As measured, AlN (P63mc) has a volume of 10.43 Å³/atom (diffraction). We ran RPBE on hexagonal AlN (P$\bar{6}$m2) and found that its V/N is 9.2 Å³/atom.

When orthorhombic WMo$_{3}$Se$_{8}$ (Pmm2) (+1.5% strain applied along the [100] axis) is calculated with rev-vdW-DF2, the V/N is 20.7 Å³/atom.

When hexagonal AlI$_{3}$O$_{9}$ (P6$_{3}$) is calculated with DFT-LDA, the V/N is 12.8 Å³/atom.

When tetragonal BaRhAgAs$_{2}$ (I$\bar{4}$m2) (-3% (001) biaxial strain) is calculated with GGA-PBE, the V/N is 22.7 Å³/atom.

We ran MACE-MPA-0 (machine-learned potential) on tetragonal HfZrSi$_{2}$O$_{8}$ (I$\bar{4}$m2) (+2% (110) biaxial strain) and found that its V/N is 11.4 Å³/atom.

We ran GGA-PBEsol on ScNbO4 (P-4m2) and found that its V/N is 10.4 Å³/atom.

We ran vdW-DF-cx on cubic In$_{3}$GaAs$_{4}$ (P$\bar{4}$3m) and found that its V/N is 27.7 Å³/atom.

When rhombohedral AuInO$_{2}$ (R$\bar{3}$m) (-1% strain applied along the [11$\bar{2}$0] axis) is calculated with r²SCAN, the V/N is 14.7 Å³/atom.

We ran GGA-PBE on tetragonal Si$_{5}$C$_{4}$Ge (I$\bar{4}$) (+1% (001) biaxial strain) and found that its V/N is 12.4 Å³/atom.

When orthorhombic In$_{3}$Na$_{5}$O$_{4}$ (Pmm2) is calculated with GGA-PBE, the V/N is 18.7 Å³/atom.

We ran GGA-PBE on BaMgAgN (F-43m) and found that its V/N is 22.0 Å³/atom.

When orthorhombic WMo$_{2}$ (Fmmm) (+2% (100) biaxial strain) is calculated with GGA-PBE, the V/N is 16.4 Å³/atom.

When unstrained NaFeO2 (Pna21) is measured, the volume is 13.60 Å³/atom (diffraction). We ran CHGNet 0.3.0+D3(BJ) (machine-learned potential) on monoclinic NaFeO$_{2}$ (C2/m) (-1% (001) biaxial strain) (remark: doubtful) and found that its V/N is 10.4 Å³/atom.

We ran r²SCAN on trigonal KAgCl$_{2}$ (P$\bar{3}$m1) and found that its V/N is 25.6 Å³/atom.

We ran GGA-PBEsol on FeCoPtNi (Pmmm) (-1.6% biaxial strain in the (010) plane) and found that its V/N is 11.7 Å³/atom.

We ran CHGNet 0.3.0 (machine-learned potential) on cubic Li3Bi (Fm-3m) and found that its V/N is 19.7 Å³/atom.

We ran GGA-PBE on orthorhombic MnFeNi$_{2}$ (Pmmm) (-2.4% strain applied along the [001] axis) and found that its V/N is 11.7 Å³/atom.

When hexagonal Mn$_{2}$IrCoGe$_{2}$ (P$\bar{6}$m2) (+1% (0001) biaxial strain) is calculated with MACE-MPA-0 (machine-learned potential), the V/N is 13.8 Å³/atom.

We ran vdW-DF on ZrPdS4 (P2/m) and found that its V/N is 22.6 Å³/atom.

When monoclinic Ni$_{3}$Al$_{2}$Sb$_{2}$ (Cm) is calculated with MACE-MPA-0 (machine-learned potential), the V/N is 16.2 Å³/atom.

We ran PET-MAD-S 1.6 (machine-learned potential) on WMo2Si6 (C222) (+2% uniaxial strain along [100]) and found that its V/N is 13.4 Å³/atom.

We ran DFT-LDA on trigonal AuCu$_{5}$Br$_{6}$ (P3m1) and found that its V/N is 22.1 Å³/atom.

When cubic LuReNiAl (F$\bar{4}$3m) (+2.4% (001) biaxial strain) is calculated with PET-MAD-S 1.6 (machine-learned potential), the V/N is 16.0 Å³/atom.

We ran EAM (force field) on orthorhombic FePtPdNi (Pmmm) (+1% strain applied along the [001] axis) and found that its V/N is 12.9 Å³/atom.